DFT results

According to PBEsol, FeNiZn4Cd2 (P4/mmm) has a reflectance at 589 nm of 53.10 %, a refractive index at a wavelength of 589 nm of 3.182, an imaginary refractive index (589 nm) of 3.106, a refractive index at a wavelength of 193 nm of 0.694 and an imaginary refractive index (193 nm) of 2.033.

At the SevenNet-l3i5 (machine-learned potential) level, Co7Ge (Fm-3m) shows a bulk modulus B of 164 GPa.

At the HSE06 level, BaZn2Si (R3m) shows a volume of 25 Å³/atom.

At the r²SCAN level, Pb2CoMn3V2 (R3m) shows a volume of 14 Å³/atom.

At the HSE06+D3(BJ) level, Mo3SSe5 (Cm) ((001) biaxial strain, ε = +1.5%) shows a calculated bandgap energy of 1.4 eV.

At the HSE06 level, chalcopyrite CuBSe2 ((100) biaxial strain, ε = +1%) shows a volume of 17 Å³/atom.

At the r²SCAN level, Pt3PdSe8 (R-3) ((0001) biaxial strain, ε = +0.8%) shows a calculated bandgap energy of 0.0 eV.

According to PET-OMat-S (machine-learned potential), Ru7Nb (Fm-3m) has a longitudinal sound speed in the polycrystalline material of 6.231 km/s, a S-wave velocity of the polycrystalline material of 3.369 km/s and a θD from the mean sound velocity of 460.9 K.

According to LDA, Pt2BiSbAs2 (P21) has a density of states within about 0.4 eV of the Fermi energy of 0.205 states/eV per atom.

At the HSE06 level, SrCu2Se2 (C2/c) shows a calculated minimum direct band gap of 1.797 eV and a hole eff. mass (directional harmonic avg.) of 0.509 m_e.

According to MACE-MPA-0 (machine-learned potential), aluminum diboride (P6/mmm) has a bulk modulus B of 246 GPa. When it is measured, the bulk modulus is 170 GPa.

According to r2SCAN+D3(BJ), ruthenium(VIII) oxide (C2/c) ((001) biaxial strain, ε = +2%) has a strain energy of 0.734 meV/atom and a mean in-plane stress σ∥ (positive = tensile) of 0.618 GPa.

According to HSE06, ZnNiLu2O6 (C2/m) (cell parameters taken from La2NiZnO6) has a calculated minimum direct band gap of 2.569 eV.

According to r²SCAN, Lu2NBi (P4/nmm) (at 4 GPa) has a volume of 21 Å³/atom.

At the HISS level, CuNi3 (Pmmn) shows a density of states within about 0.2 eV of the Fermi energy of 0.220 states/eV per atom, a spin polarisation near the Fermi level of 10.66 % and a maximum spin magnetic moment on a single atom of 0.989 μ_B.

According to SOGGA, PtFeSe (P-3m1) (remark: doubtful: it includes the strain energy of another functional's geometry) has a ΔEf of 0.0 eV/atom.

At the PBEsol level, V6HfP4 (P-6m2) shows a wavenumber of the lowest-lying optical phonon at the Brillouin zone centre (negative if imaginary) of 84.20 cm⁻¹.

According to HSE06, Au9CuAg2 (C2/m) ((100) biaxial strain, ε = +0.75%) has a calculated bandgap energy of 0.0 eV.

At the SevenNet-l3i5 (machine-learned potential) level, LaSrO4 (C2/m) (ordered C2/m structure with 54% unlike-atom pairs) shows a ΔEf of -2.4 eV/atom.

According to r²SCAN, Ta3N5 (Cmcm) (-3% uniaxial strain along [100]) has a cell parameter a of 3.764 Å, a b of 10.41 Å, a unit-cell parameter c of 10.41 Å, a crystal density of 9.987 g/cm^3, a mean nearest-neighbour (NN) spacing of 1.986 Å and a shortest bond length from N to its first coordination sphere of 1.956 Å. In experiments on Ta3N5 (Cmcm), a = 3.893, b = 10.264, c = 10.264 Å (diffraction, on the paper's own axes). In experiments on unstrained Ta3N5 (Cmcm), the density is 9.85 g/cm³.

According to r²SCAN, CuAgK2Te2 (P-6m2) has a C13 of 11.39 GPa, a C33 of 28.87 GPa, a C44 of 13.22 GPa, a Poisson's ratio (Voigt–Reuss–Hill average) of 0.249, a longitudinal sound speed in the polycrystalline material of 3.366 km/s and a S-wave velocity of the polycrystalline material of 1.946 km/s.

At the AM05 level, WTa2Al8 (C2/m) (-1% uniaxial strain along [001]) shows a calculated bandgap energy of 0.0 eV.

According to HISS, Pb7Nb10 (P-31m) ((0001) in-plane biaxial strain of -2.4%, no out-of-plane cell relaxation) has a calculated bandgap energy of 0.0 eV.

According to PBEsol, MnAl2Ge (Cmcm) (-3% biaxial strain in the (010) plane) has a maximum distance from Al to its first-shell neighbors of 3.124 Å and a lattice strain perpendicular to the (010) planes of 3.414 %.